Simulation summary

PET-OMat-S (machine-learned potential) predicts that GaAsP2Se6 (P21) (+2% biaxial strain in the (100) plane) has an atomic volume of 28.7 A^3/atom.

PET-MAD-S 1.6 (machine-learned potential) gives CaAgAs (P-62m) (-1.6% biaxial strain in the (0001) plane) an atomic volume of 20.9 A^3/atom. In the lab, unstrained CaAgAs (P-62m) shows a volume of 21.32 Å³/atom (diffraction).

MACE-MPA-0 (machine-learned potential) predicts that NbVN₂ (P6̄m2) has an atomic volume of 9.8 A^3/atom.

PBEsol predicts that Ge₂BiSbTeSe₄ (Cm) ((100) in-plane biaxial strain of -2.4%) has an atomic volume of 26.2 A^3/atom.

r2SCAN predicts that wurtzite MgS has an atomic volume of 22.6 A^3/atom. In experiments on MgS (Fm-3m), the volume is 17.61 Å³/atom (diffraction).

PBE predicts that B1 ScN ((001) in-plane biaxial strain of -1%) has an atomic volume of 11.3 A^3/atom. In the lab, unstrained ScN (Fm-3m) shows a volume of 10.94 Å³/atom (diffraction).

r2SCAN predicts that ordered CaZr₀.₅Ti₀.₅O₃ (P4/mmm) has an atomic volume of 12.8 A^3/atom.

optB88-vdW gives LaTaN₂O (Fmmm) an atomic volume of 13.4 A^3/atom.